compound & space group & case & functional & remark & result & lab value \\
\hline
Mg$_{2}$OsH$_{6}$ & Fm$\bar{3}$m, cubic & (111) in-plane biaxial strain of +1.5% & PET-OMat-S (machine-learned potential) & - & energy relative to the unstrained cell 1.767 meV/atom; mean in-plane stress, positive in tension 2.249 GPa & - \\
boron monophosphide & P$\bar{6}$m2, hexagonal & - & rev-vdW-DF2 & without LO-TO splitting & highest zone-center phonon frequency 966 cm-1 & BP (zinc blende, F-43m): highest zone-centre phonon 794 cm⁻¹ (300 K, Raman scattering) \\
GeSi$_{2}$C$_{2}$Sn & Cm, monoclinic & (100) in-plane biaxial strain of +1.5% & rSCAN & - & density of states within about 0.2 eV of the Fermi level 0.042 states/eV per atom; energy relative to the unstrained cell 6.233 meV/atom; mean in-plane stress, positive in tension 4.307 GPa & - \\
BaCaTi$_{2}$O$_{6}$ & P4/mmm, tetragonal & [110]–[001] shear strain: +6.75% & rev-vdW-DF2 & - & hole mass (harmonic mean over directions) 1.146 m_e & - \\
GaAlN$_{2}$ & P4/mmm, tetragonal & - & DFT-PBE & - & elastic constant C33 365.8 GPa; elastic constant C44 247.0 GPa & - \\
FeCo$_{2}$ & C2/m, monoclinic & ε_[001] = +1.5%, uniaxial & MEAM (force field) & - & volume 11.4 Å³/atom & - \\
PtNi$_{3}$Si$_{4}$ & Pm, monoclinic & - & PET-OMat-S (machine-learned potential) & - & volume 13.0 Å³/atom & - \\
Li$_{3}$Ga & Fm$\bar{3}$m, cubic & - & rev-vdW-DF2 & - & calculated band gap 0.00 eV & - \\
CuBiOTe & P4/nmm & +1.5% uniaxial strain along [001] & DFT-PBE & - & lattice constant a 4.043 Å; lattice constant c 9.888 Å; density 8.549 g/cm³; mean distance to the nearest neighbour 2.525 Å; shortest distance from Bi to its first shell of neighbours 2.374 Å; longest distance from Bi to its first shell of neighbours 2.374 Å & unstrained CuBiOTe (P4/nmm): a = 4.042, c = 9.532 Å (powder XRD) \\
HfZr3C4 & Pm-3m & +1% uniaxial strain along [111] & DFT-r2SCAN & - & calculated band gap 0.00 eV & - \\
GdRuGe & Pnma, orthorhombic & - & PBE+U & - & net magnetic moment 2.42 μB/atom & - \\
zirconium(IV) sulfide & - & nanosheet, uniaxial strain of -1.5% parallel to the shortest primitive vector & DFT (LDA) & without LO-TO splitting & highest zone-center phonon frequency 355 cm-1 & - \\
YFeNi$_{4}$N$_{8}$ & F$\bar{4}$3m, cubic & - & DFT-PBE & - & formation energy 0.37 eV/atom & - \\
Co$_{4}$Al$_{3}$Fe & P4/mmm, tetragonal & ordered, space group P4/mmm, 33% unlike pairs & DFT-PBE & - & density of states within about 0.4 eV of the Fermi level 0.472 states/eV per atom; spin polarisation near the Fermi level 15.42 %; largest spin moment on one atom 2.795 μB; energy relative to the Im-3m order 11.79 meV/atom & - \\
Fe$_{3}$Ni$_{2}$ & P4/mmm, tetragonal & (001) in-plane biaxial strain of +2.4% & DFT-PBE & - & calculated band gap 0.00 eV & - \\
2H-tungsten(IV) selenide & - & (0001) in-plane biaxial strain of -1% & rVV10 & - & calculated band gap 0.93 eV & WSe2 (P63/mmc): band gap 1.2 eV (n-type) \\